{"compound": "NbLa4As2Te", "space_group": "P2/m", "method": "PET-MAD-S 1.6 (machine-learned potential)", "formation energy [eV per atom]": -0.95}
{"compound": "In2Al4As5Bi", "space_group": "P3m1", "system": "(0001)-plane biaxial strain: -1.5%", "method": "DFT (r2SCAN)", "volume [Å³ per atom]": 25.5}
{"compound": "RhNb", "space_group": "P4/mmm", "method": "LDA (VWN)", "density of states within about 0.2 eV of the Fermi level [states/eV per atom]": 0.810, "mean Fermi velocity [10⁵ m/s]": 6.199}
{"compound": "PtIrFe6Ti8", "space_group": "I4/mmm", "method": "hybrid DFT (HSE06)", "formation energy [eV per atom]": -0.21}
{"compound": "Ge2H4O2SSe", "space_group": "Pc", "method": "r2SCAN+rVV10", "volume [Å³ per atom]": 14.3}
{"compound": "VLi3O4", "space_group": "I-43m", "method": "evGW0@r2SCAN", "theoretical band gap [eV]": 5.28, "experiment": "VLi3O4 (Pmn21): optical gap = 3.87 eV (single crystal, UV-visible transmission edge)"}
{"compound": "Pb2Cd2SnSe5", "space_group": "P-1", "method": "SG4", "theoretical band gap [eV]": 0.37}
{"compound": "Fe2SrSe4", "space_group": "I4/m", "system": "(001)-plane biaxial strain: +0.8%", "method": "hybrid DFT (HSE06)", "net magnetic moment [μB per atom]": 0.86}
{"compound": "Nb2SeS", "space_group": "Fmm2", "method": "GFN1-xTB (tight binding)", "remark": "doubtful: it includes the strain energy of another functional's geometry", "energy relative to the Pmm2 order with 25% unlike pairs [meV/atom]": 5.274}
{"compound": "delafossite PdRhO2", "system": "ε_[0001] = -0.8%, uniaxial", "method": "MACE-MPA-0 (machine-learned potential)", "energy relative to the unstrained cell [meV/atom]": 0.563, "uniaxial stress, positive in tension [GPa]": -1.799}
{"compound": "zinc-blende HgTe", "method": "DFT (LDA)", "energy relative to the P42/mnm structure [meV/atom]": -52.42}
{"compound": "Al3PtNi2", "space_group": "Cmmm", "method": "DFT (PBEsol)", "volume [Å³ per atom]": 12.7}
{"compound": "BiAs3Se6", "space_group": "P21/m", "system": "+1.5% biaxial strain in the (001) plane, other dimensions held", "method": "GW (G0W0 from r2SCAN)", "theoretical band gap [eV]": 0.91}
{"compound": "HgGa4As4S", "space_group": "R3m", "method": "PBEsol+D3", "remark": "doubtful: the gap is so narrow that the bands may be inverted", "mean electron effective mass [electron masses]": 0.02}
{"compound": "SnCa6Sr6Si5", "space_group": "P-6", "system": "(0001)-plane biaxial strain: -0.75%", "method": "vdW-DF3-opt2", "energy relative to the unstrained cell [meV/atom]": 0.835, "mean in-plane stress, positive in tension [GPa]": -0.587}
{"compound": "SnPbSeTe", "space_group": "P4mm", "system": "ε_[001] = -1.5%, uniaxial", "method": "DFT (PBEsol)", "remark": "doubtful", "energy relative to the unstrained cell [meV/atom]": 1.827}
{"compound": "WNb", "space_group": "P4/nmm", "method": "DFT (PBEsol)", "volume [Å³ per atom]": 16.5}
{"compound": "ReTa8", "space_group": "I4/mmm", "method": "PET-OMat-S (machine-learned potential)", "shear modulus (Hill average) [GPa]": 50.12, "Young's modulus (Hill average) [GPa]": 138.9, "elastic constant C11 [GPa]": 267.5, "elastic constant C12 [GPa]": 164.1, "elastic constant C13 [GPa]": 169.8, "elastic constant C33 [GPa]": 280.4}
{"compound": "V2NdBaO5", "space_group": "P4/mmm", "method": "DFT (PBEsol)", "largest spin moment on one atom [μB]": 2.946}
{"compound": "SbIn3O6", "space_group": "P21/m", "method": "DFT (PBEsol)", "remark": "doubtful: it relaxed to a cell whose proportions differ from the given one's by over 8%", "mean electron effective mass [electron masses]": 0.50}
{"compound": "Ni4CoFe3", "space_group": "P4/mmm", "method": "DFT (PBEsol)", "volume [Å³ per atom]": 10.7}
{"compound": "ZnMg2Sb2", "space_group": "P3m1", "method": "SCAN+rVV10", "density of states within about 0.2 eV of the Fermi level [states/eV per atom]": 0.076}
{"compound": "Hg4CdMgP4", "space_group": "C2/m", "method": "MACE-MPA-0 (machine-learned potential)", "remark": "without LO-TO splitting", "highest zone-center phonon frequency [cm⁻¹]": 271}
{"compound": "Sn2Hf", "space_group": "P6422", "method": "vdW-DF2", "density of states within about 0.2 eV of the Fermi level [states/eV per atom]": 0.404}